{"formula": "HfNbO4", "sg": "P-4m2", "case": "at 10 GPa", "xc": "SevenNet-0 (machine-learned potential)", "atomic volume [Å³/atom]": 10.6}
{"formula": "rock-salt InP", "sg": "Fm-3m", "experimental value": "InP (F-43m): volume 25.27 Å³/atom (diffraction)", "xc": "PBEsol", "atomic volume [Å³/atom]": 20.3}